Computed values

## silver(II) oxide (P42/mmc), -0.75% (001) biaxial strain
r²SCAN results
V/N: 14.4 Å³/atom
lab value: unstrained AgO (C2/c): volume 13.33 Å³/atom (diffraction)

## HfZrTiN3 (P3m1), +0.5% uniaxial strain along [0001]
PBE results
V/N: 11.2 Å³/atom

## Ge7Si5 (P3m1), -1.5% (10-10) biaxial strain
Tersoff (force field) results
V/N: 21.0 Å³/atom

## Sn5Si3 (P3m1), under 2 GPa
PBE results
V/N: 25.9 Å³/atom

## BiCd2 (P63/mmc), under 1.5 GPa
SevenNet-0 (machine-learned potential) results
V/N: 26.2 Å³/atom

## TaCr3Si4 (R3)
PBEsol results
V/N: 12.8 Å³/atom

## NbZrN2 (P-6m2), +3% (0001) biaxial strain
r²SCAN results
V/N: 11.8 Å³/atom

## ZnGeTe2 (P4/mmm)
PBEsol results
V/N: 24.0 Å³/atom

## AlSc2N3 (P-3m1), uniaxially strained by -1% along [11-20]
PET-MAD-S 1.6 (machine-learned potential) results
V/N: 10.2 Å³/atom

## CsKGe2Br6 (Pm), -1% uniaxial strain along [100]
PET-OMAD-S (machine-learned potential) results
V/N: 34.3 Å³/atom

## SrVS3 (P63/mmc)
MACE-MPA-0 (machine-learned potential) results
V/N: 21.0 Å³/atom

## Zr2Br5Cl3 (P1), +1.2% (010) biaxial strain
PET-OMat-S+D3(BJ) (machine-learned potential) results
V/N: 31.5 Å³/atom